{"formula": "Hg2SeTe", "sg": "P-4m2", "case": "at the lattice parameters of Cd2SeTe", "xc": "rev-vdW-DF2", "remark": "without LO-TO splitting", "top optical phonon [cm-1]": 152}
{"formula": "ZrSi5N8", "sg": "F-43m", "xc": "DFT (PBEsol)", "remark": "without LO-TO splitting", "top optical phonon [cm-1]": 1051}
{"formula": "cubic SrTiO3", "sg": "Pm-3m", "case": "under biaxial strain of +4.5% in the (001) plane", "xc": "DFT (PBEsol)", "remark": "without LO-TO splitting", "top optical phonon [cm-1]": 532, "experiment": "unstrained SrTiO3 (cubic perovskite, Pm-3m): highest zone-centre phonon 546 cm⁻¹ (earlier experimental reports)"}
{"formula": "Ac2ZnSn", "sg": "Fm-3m", "xc": "r2SCAN meta-GGA", "remark": "without LO-TO splitting", "top optical phonon [cm-1]": 110}
{"formula": "HfSnO4", "sg": "P-4m2", "xc": "DFT (PBE)", "remark": "without LO-TO splitting", "top optical phonon [cm-1]": 666}
{"formula": "PdCoSi4", "sg": "P4/mmm", "case": "under biaxial strain of +0.75% in the (001) plane", "xc": "PET-OMAD-S (machine-learned potential)", "remark": "without LO-TO splitting", "top optical phonon [cm-1]": 386}
{"formula": "Bi2Te2S", "sg": "R3m", "xc": "PBE+D3(BJ)", "remark": "without LO-TO splitting", "top optical phonon [cm-1]": 199}
{"formula": "rutile IrO2", "xc": "DFT-LDA", "remark": "without LO-TO splitting", "top optical phonon [cm-1]": 791, "experiment": "highest zone-centre phonon 752 cm⁻¹ (rutile, A1g, highest of Raman-active modes only, Raman scattering)"}
{"formula": "Mg2Zn3SeTe4", "sg": "R3m", "xc": "PET-OMAD-S+D3(BJ) (machine-learned potential)", "remark": "without LO-TO splitting", "top optical phonon [cm-1]": 328}
{"formula": "BiSbSe3", "sg": "Cm", "xc": "DFT-LDA", "remark": "without LO-TO splitting", "top optical phonon [cm-1]": 205}
{"formula": "WMoTe4", "sg": "P-6m2", "xc": "DFT-LDA", "remark": "without LO-TO splitting", "top optical phonon [cm-1]": 295}
{"formula": "CaMg2Bi2", "sg": "P-3m1", "xc": "PET-OMAD-S (machine-learned potential)", "remark": "without LO-TO splitting", "top optical phonon [cm-1]": 231}
{"formula": "Cs2CuAsBr6", "sg": "Fm-3m", "xc": "DFT (PBE)", "remark": "without LO-TO splitting", "top optical phonon [cm-1]": 151}
{"formula": "Ba2ZrSnO6", "sg": "Fm-3m", "xc": "r2SCAN meta-GGA", "remark": "without LO-TO splitting", "top optical phonon [cm-1]": 776}
{"formula": "CaCdBiF", "sg": "P4/nmm", "xc": "PET-MAD-S 1.6 (machine-learned potential)", "remark": "without LO-TO splitting", "top optical phonon [cm-1]": 222}
{"formula": "zincblende AlSb", "case": "under uniaxial strain of +3% in the [001] direction", "xc": "DFT (PBEsol)", "remark": "without LO-TO splitting", "top optical phonon [cm-1]": 309, "experiment": "unstrained AlSb (F-43m): highest zone-centre phonon 319 cm⁻¹ (infrared reststrahlen reflectivity)"}